Computed values

MnIr2NiAl4 (space group #65), on the lattice of MnCo2NiAl4 / RPBE / net magnetization 0.1 μ_B/atom
Cu2HfVO4 (space group #123) / r²SCAN / net magnetization 0.3 μ_B/atom
Mn5Co3N2 (space group Pmm2), +1.2% shear strain between [010] and [100] / DFT-LDA (remark: doubtful) / net magnetization 0.7 μ_B/atom
Fe6Co5Ni (space group #47) / rSCAN / net magnetization 2.3 μ_B/atom
HCrO2 (space group #63) / PBE+U / net magnetization 0.8 μ_B/atom
MnGa2SnO6 (space group #187) / GGA-PBE / net magnetization 0.4 μ_B/atom
Fe2GeSi (space group #187) / r²SCAN / net magnetization 0.9 μ_B/atom; vs measured: FeSi0.5Ge0.5 (alloy, cubic FeSi type, P213): saturation moment per atom = 0.1 μB (polycrystal, 5 K, spontaneous moment, SQUID magnetometry)
Sr2RuFeO6 (space group #225) / r²SCAN / net magnetization 0.8 μ_B/atom
FeCo2NiB4 (space group #38), +1.2% uniaxial strain along [001] / GGA-PBEsol / net magnetization 0.0 μ_B/atom
Gd2O2Se (space group P-3m1) / WC / net magnetization 2.8 μ_B/atom
CuF2 (space group Pbca), +0.5% uniaxial strain along [100] / HSEsol / net magnetization 0.0 μ_B/atom
HfMoTi2O8 (space group #65) / GGA-PBEsol / net magnetization 0.2 μ_B/atom
TiNiIn (space group #38) / GGA-PBE / net magnetization 0.2 μ_B/atom
Mg3PdCo8 (space group #115) / GGA-PBEsol / net magnetization 1.0 μ_B/atom
FeRuCo2Ni2 (space group #6), +2% uniaxial strain along [010], other dimensions held / GGA-PBE / net magnetization 1.2 μ_B/atom
HFeO2 (space group #2) / DFT-LDA / net magnetization 0.0 μ_B/atom
MnCoPt6 (space group #123), +4.5% shear strain between [001] and [100] / GGA-PBEsol / net magnetization 0.9 μ_B/atom
calcite-type VBO3, -0.5% biaxial strain in the (0001) plane / GGA-PBE / net magnetization 0.4 μ_B/atom; vs measured: unstrained VBO3 (R-3c): saturation moment per atom = 0.362 μB (single crystal, static magnetisation)
Cu2Co3Ni3 (space group #166) / GGA-PBE / net magnetization 0.8 μ_B/atom
EuZn2Ge2 (space group #129) / PBE+U / net magnetization 0.0 μ_B/atom; vs measured: EuZn2Ge2 (I4/mmm): saturation moment per atom = 1.32 μB (powder, in a saturating field, 2 K, magnetization at 5.5 T)
Re3Mn3In2C2 (space group #115), -4.5% biaxial strain in the (001) plane / GGA-PBE (remark: not the ground state) / net magnetization 0.6 μ_B/atom
SrZrCo4As4 (space group C2/m), spins ferromagnetic / GGA-PBE / net magnetization 0.3 μ_B/atom
CoCu3 (space group #47) / RPBE / net magnetization 0.4 μ_B/atom
Fe3CoPd3 (space group I4mm) / r²SCAN / net magnetization 1.7 μ_B/atom